DFT results

DFT (PBEsol) gives the point defect In(Sn) in SrLiSn [P63/mmc] (25% In doping) a density of states within about 0.4 eV of the Fermi level of 0.297 states/eV per atom. MACE-MPA-0 (machine-learned potential) gives the point defect Ge(Si) (next to 1 Nb, 9 Si, 1 Ta and 3 W) in TaNbWSi6 [P2] (1 out of 24) a substitution energy of 0.58 eV. PBE+D3(BJ) predicts that ordered MoS0.25Se0.25Te1.5 [Pm] has a calculated band gap of 0.00 eV. PET-OMAD-S (machine-learned potential) gives MgAgAs-type LuAuSn(110) surface (film thickness 4.7 Å) a surface energy of 1.18 J/m². DFT (PBEsol) predicts that the point defect Au(Co) (site 4 of 4) in TiTaCo8Cu2 [R3m] (4.17% Au doping) has a lattice constant a of 4.608 Å, a lattice constant c of 22.92 Å, a mean distance from the doped site to its 6 nearest neighbours of 2.450 Å and a change in volume per atom of 2.087 %. rev-vdW-DF2 gives the (110) surface of TaMo4 [I4/m] (5.0 Å film) a work function of 4.08 eV. PET-OMat-S (machine-learned potential) gives diamond-cubic Ge [Fd-3m] a volume of 24.0 Å³ per atom. In experiments on Ge (Fd-3m), the volume is 22.64 Å³/atom (298 K, diffraction). DFT (PBE) predicts that the point defect V(Cu)^0 (site 2 of 2) in ordered CuIn0.5Al0.5Se2 [I-4] (32-atom supercell) has a mean outward shift of the defect site's first shell of neighbours of -0.090 Å and a largest shift of a host atom of 0.093 Å. DFT (PBE) gives PtNiSi2(010) surface [Pmc21] (film thickness 11.7 Å) a work function of 4.70 eV. DFT (PBE) predicts that ZrSiN2O [Cc] has a lattice constant a of 10.17 Å, a lattice constant b of 5.727 Å, a lattice constant c of 5.380 Å, a density of 3.465 g/cm³, a mean distance to the nearest neighbour of 1.740 Å and a β of the conventional cell of 91.36 °. DFT (PBE) predicts that LiCuO(110) surface [I4/mmm] (film thickness 6.0 Å) has an ionization potential of 4.01 eV. HSE06@PBE gives ordered Sn0.2Ge0.8Se0.2Te0.8 [Cm] (remark: doubtful: the k-points may have missed a band edge, or a crossing of bands) a calculated widest gap near the Fermi level of 1.035 eV and a calculated gap between filled and empty levels of 1.035 eV. PET-OMat-S+D3(BJ) (machine-learned potential) gives BaCa2NSb [P4/mmm] a bulk modulus of 52 GPa. DFT (PBE) gives the (11-20) surface of CdZnSe2 [P3m1] (4.1 Å film) an ionization potential of 6.00 eV. r2SCAN+D3(BJ)-ATM gives InGa2As3(100) surface [Imm2] (film thickness 8.2 Å) a surface energy of 0.74 J/m². MACE-MPA-0+D3(BJ) (machine-learned potential) gives ordered Zn0.5Hg0.5S0.5Se0.5(11-20) surface [P3m1] (film thickness 4.1 Å) a surface energy of 0.36 J/m².